Simulation summary

GGA-PBEsol gives Ta$_{2}$S$_{5}$ (space group Pmmn) (remark: doubtful: the gap is so narrow that the bands may be crossed or inverted) a calculated minimum vertical band gap of 0.924 eV.
PET-OMat-S+D3(BJ) (machine-learned potential) gives the (001) surface plane of m-HfO$_{2}$ (5.3 Å film) (remark: doubtful: the cells may differ in a second way, such as a distortion that only some of them made, so their differences needn't come from the stated change) a surface formation energy of 1.54 J m⁻².
vdW-DF gives CoIrSi4 (space group P4/mmm) (remark: doubtful: it includes the strain energy of another functional's geometry) an E$_{form}$ of -0.24 eV atom⁻¹.
GGA-PBEsol gives WC-type TaC a density of states within about 0.4 eV of the Fermi energy of 0.740 states/eV per atom.
GGA-PBEsol gives the (001) surface plane of ZrTi$_{4}$N$_{5}$ (space group Immm) (15.1 Å film) an electron work function of 3.06 eV.
LDA predicts that the (001) surface plane of MnP-type PdSi (space group Pnma) (6.0 Å film) has a surface formation energy of 1.88 J m⁻².
GGA-PBEsol gives alpha-cristobalite SiO2 (space group P41212) a unit-cell edge length a of 5.046 Å, a cell length c of 7.037 Å, a crystal density of 2.227 g/cc, a nearest-neighbor distance averaged over all atoms of 1.620 Å and a mean separation ⟨d⟩ between silicon and its 4 closest neighbors of 1.620 Å. As measured, it has a = 4.97, c = 6.93 Å (α-cristobalite, 298 K) and a density of 2.26 g/cm³ (cristobalite, X-ray density, phase in fly ash sintered at 1200 C, X-ray diffraction).
MACE-MPA-0 (machine-learned potential) gives HfMoCN (space group P3m1) (remark: without LO-TO splitting) an ω$_{max}$(Γ) of 534 cm⁻¹.
rSCAN predicts that a neutral O vacancy (site 3 of 4) in W2ReO9 (space group Cmmm) (24-atom cell, from the pure elements) (remark: doubtful: it includes the strain energy of another functional's geometry) has a formation energy E$_{f}$ of 4.34 eV.
GGA-PBEsol predicts that an isolated sheet of TiSnSe$_{4}$ (space group C2/m) (3 layers) has a calculated bandgap energy of 0.00 eV.
SevenNet-l3i5 (machine-learned potential) gives TiNiSi$_{2}$ (space group Pmn2$_{1}$) an E$_{form}$ of -0.55 eV atom⁻¹.
GGA-PBE gives a neutral O interstitial in InAlBAs3 (space group P3m1) (24-atom cell) a maximum atomic displacement in the host lattice of 0.505 Å.
Stillinger-Weber (force field) predicts that Zn$_{3}$STe$_{2}$ (space group C222) has a modulus of rigidity (Hill average) of 30.42 GPa, a polycrystalline Young's modulus (Hill) of 81.20 GPa and a highest zone-center phonon frequency of the computed cell of 416.9 cm⁻¹.
RPBE gives the (0001) surface of Li2MgPb (space group P63/mmc) (8.6 Å film) (remark: doubtful: the k-mesh, or the interpolation on it, may be too coarse) an electron work function of 2.89 eV.
MS2 predicts that Ga$_{Al}$ in NaAlSi (space group P4/nmm) (under +0.75% of biaxial strain in the (001) plane, 1 in 8) (remark: doubtful: it includes the strain energy of another functional's geometry) has a substitution energy of 0.37 eV.
SevenNet-0 (machine-learned potential) gives CaZnF$_{4}$ (space group P4/mmm) a cell volume per atom of 12.4 Å³/atom. Measurements on CaZnF4 (I41/a) find a volume of 13.00 Å³/atom (diffraction).
r²SCAN+D3(BJ) gives an isolated sheet of NbWS$_{2}$Te$_{2}$ (space group Cm) (2 layers) a cleavage energy of 0.55 J m⁻².
r²SCAN predicts that the (100) surface of theta-Al2O3 (space group C2/m) (5.8 Å film) has a surface formation energy of 0.75 J m⁻². When Al2O3 (phase not stated) is measured, the mean surface energy is 0.905 J/m² (polycrystal).
GGA-PBEsol predicts that P$_{C}$ (next to 1 In and 3 V) in InVC$_{2}$ (space group R3m) (7.14% P) (remark: doubtful) has a total spin moment m$_{s}$ of the cell of 0.485 Bohr magnetons and a largest local spin magnetic moment μ$_{spin}$ of 0.078 Bohr magnetons.
GGA-PBEsol gives NiAs-type BiNi a unit-cell edge length a of 4.103 Å, a cell length c of 5.162 Å, a crystal density of 11.81 g/cc, a nearest-neighbor distance averaged over all atoms of 2.639 Å and a shortest nearest-neighbor distance of 2.581 Å. Experiment gives BiNi (P63/mmc) a = 4.07, c = 5.35 Å (NiAs type).
SevenNet-0+D3(BJ) (machine-learned potential) predicts that neutral V$_{O}$ in LiNbO3-type LiTaO$_{3}$ (40-atom cell, from the pure elements) has a formation energy E$_{f}$ of 6.19 eV.
PBE+D3(BJ) predicts that a sheet of W2Se3S (space group Cm) (1 layer) (remark: doubtful) has a valence band maximum below the vacuum level of 5.36 eV.
LDA gives a sheet of Janus SnSSe (space group P3m1) (3 layers) (remark: doubtful) an electron affinity (EA) of 5.27 eV.
PET-OMAD-S (machine-learned potential) predicts that In$_{Si}$ in Ge$_{3}$Si (space group P$\bar{6}$m2) (1 in 8) has a substitution energy of 0.72 eV.
HSE06@PBE gives the (11$\bar{2}$0) surface plane of ZnSiN$_{2}$ (space group R3m) (4.6 Å film) a calculated minimum vertical band gap of 2.650 eV.
LDA predicts that the (110) surface plane of zinc-blende SiGe (space group F$\bar{4}$3m) (17.6 Å film, hydrogen-capped) has a calculated bandgap energy of 0.74 eV. When Si0.5Ge0.5 (alloy, amorphous) is measured, the optical gap is 1.45 eV (film, hydrogenated a-Si,Ge:H, about 50 at.% Ge, glow discharge, Tauc plot).
MACE-MPA-0 (machine-learned potential) gives TaNb2C3 (space group I4/mmm) an E$_{form}$ of -0.58 eV atom⁻¹.
HSE06@PBE predicts that Ga$_{2}$AlAs$_{3}$ (space group Imm2) has a calculated bandgap energy of 1.62 eV.
GGA-PBEsol predicts that the (11-20) surface of MgZn4Te5 (space group R3m) (4.3 Å film) has a valence band maximum below the vacuum level of 5.43 eV.
PBE0@PBE predicts that the (11$\bar{2}$0) surface plane of BeCdSSe (space group R3m) (3.9 Å film) has a calculated minimum vertical band gap of 4.496 eV.
r²SCAN+rVV10 gives the (11$\bar{2}$0) surface plane of In$_{3}$GaN$_{3}$As (space group P3m1) (5.4 Å film) a valence band maximum below the vacuum level of 4.94 eV.
AM05 gives the (110) surface plane of LiMgPdSn-type VFeCoAl (6.0 Å film) an electron work function of 4.51 eV.